First-principles data

compound	functional	average volume per atom [Å^3/atom]	lab value
Pt (platinum)	PET-OMAD-S (machine-learned potential)	15	volume 15.09 Å³/atom (diffraction)